Calculated properties

Crystal & Symmetry & System & Method & Volume [Å³/atom] & measured \\
\hline
SrMn2Sn2 & #63 & - & GGA-PBE & 24.8 & - \\
Ba2CuB6O12 & #148 & - & GGA-PBEsol & 11.2 & - \\
In2PAs & #31 & [100] axis strained uniaxially by -1% & GFN1-xTB (tight binding) & 27.2 & - \\
Th2Sn3Bi3 & #166 & [0001] axis strained uniaxially by -1.5% & GGA-PBEsol & 27.4 & - \\
LaLuO3 & #12 & [010] axis strained uniaxially by +0.75% & GGA-PBE & 14.9 & - \\
Ni3Au & #44 & +0.5% (010) biaxial strain & GGA-PBEsol & 12.3 & - \\
GeSi3O8 & P2/m & +3% biaxial strain in the (001) plane & GGA-PBEsol & 8.5 & - \\
cubic ScN & - & - & GGA-PBEsol & 11.1 & volume = 11.39 Å³/atom (diffraction) \\
RbIn2FeF10 & Pmma & - & PBE+U & 15.1 & - \\
NbNi4 & I4/m & - & SevenNet-0 (machine-learned potential) & 12.0 & - \\
HfTaCSi & R3m & - & PET-OMat-S (machine-learned potential) & 14.8 & - \\
AlInN2 & P4/mmm & - & GGA-PBE & 11.0 & - \\
hexagonal Gd2O2S & P-3m1 & - & MACE-MPA-0 (machine-learned potential) & 17.3 & volume = 17.12 Å³/atom (diffraction) \\
Li6NbAsO8 & #3 & [010] axis strained uniaxially by +1% & PET-MAD-S 1.6+D3(BJ) (machine-learned potential) & 8.7 & - \\
ilmenite LiNbO3 & - & -1.2% (10-10) biaxial strain & GGA-PBEsol & 10.8 & unstrained LiNbO3 (R-3): volume = 11.26 Å³/atom (diffraction) \\
ZrVTi2Ge2Si6 & #5 & - & GGA-PBEsol & 14.4 & - \\
SrHfB4C4 & #83 & - & PET-OMAD-S (machine-learned potential) & 9.8 & - \\
diamond (C) & - & - & LDA & 5.5 & volume = 5.67 Å³/atom (313 K, diffraction) \\
HfZr3O8 & #25 & +1.6% (100) biaxial strain & PET-OMat-S (machine-learned potential) & 11.7 & - \\
LiBiO3 & #167 & pressurized to 2.5 GPa & revTPSS & 11.9 & - \\
Pb5C3Ge2 & #156 & - & LDA & 21.5 & - \\
zinc-blende CdS & - & pressurized to 2 GPa & SevenNet-l3i5 (machine-learned potential) & 25.3 & CdS (F-43m) at ambient pressure: volume = 24.81 Å³/atom (diffraction) \\
19H-SiC & #156 & +2% (10-10) biaxial strain & Vashishta (force field) & 10.6 & unstrained SiC (P3m1): volume = 10.34 Å³/atom (diffraction) \\
NbW2Ta & #10 & -2.4% (001) biaxial strain & PET-OMat-S (machine-learned potential) & 16.8 & - \\